DFT results

| Formula | Symmetry | Method | Net magnetic moment [μB per atom] | experiment |
|---|---|---|---|---|
| Hf2RhAl3 | #194 | DFT-r2SCAN | 0.24 | - |
| CuTi(PO4)2 | #1 | DFT-r2SCAN | 0.08 | - |
| Tl2PuBr6 | #14 | r2SCAN+U | 0.44 | - |
| AcCrOsO6 | #149 | r2SCAN+U | 0.00 | - |
| Zn2MnBr6 | #72 | r2SCAN+U+rVV10 | 0.00 | - |
| V3MoS6 | #182 | DFT-r2SCAN | 0.00 | - |
| NaNb10O18 | #14 | DFT-r2SCAN | 0.03 | - |
| Sr2PdPuO6 | #148 | r2SCAN+U | 0.40 | - |
| Ti6Nb2Mo | P-3m1 | DFT-r2SCAN | 0.54 | - |
| RbNaMnCl6 | #149 | r2SCAN+U+rVV10 | 0.33 | - |
| Sr5Ge3F | #140 | DFT-r2SCAN | 0.11 | - |
| GdRh3B2 | P6/mmm | DFT-r2SCAN | 1.21 | saturation moment per atom = 1.283 μB |
| LiVO2 | #12 | r2SCAN+U | 0.00 | - |
| Mn3C | #62 | DFT-r2SCAN | 0.67 | - |
| Mg2Co12P7 | #174 | DFT-r2SCAN | 0.19 | - |
| Ba2LaTeO6 | #12 | DFT-r2SCAN | 0.05 | - |
| LaEuPd2 | #38 | DFT-r2SCAN | 1.80 | - |
| Na2FeTeO6 | R3 | r2SCAN+U | 0.40 | - |
| MoCrRhIr | #47 | DFT-r2SCAN | 0.40 | - |
| CaPuV2O8 | I-4m2 | DFT-r2SCAN | 0.33 | - |
| Ti3Ir | #71 | DFT-r2SCAN | 0.00 | - |
| MgCo5Zn7 | #44 | DFT-r2SCAN | 0.55 | - |
| HfTiF6 | #166 | r2SCAN+U | 0.00 | - |
| TaFe2B4 | #71 | DFT-r2SCAN | 0.00 | - |
| Zr4CoIr | #97 | DFT-r2SCAN | 0.00 | - |
| elpasolite Rb2KCuF6 | - | DFT-r2SCAN | 0.00 | - |
| NbMn12 | #119 | DFT-r2SCAN | 0.00 | - |
| Rb2BiPuS4 | #10 | r2SCAN+rVV10 | 0.00 | - |
| CeRuGeH2 | #63 | DFT-r2SCAN | 0.17 | - |
| K2NaPuCl6 | P21/c | r2SCAN+rVV10 | 0.00 | - |
| SrBi4Fe4TiO15 | #8 | r2SCAN+U | 0.00 | - |
| CsFeP4O12 | #4 | r2SCAN+U | 0.00 | - |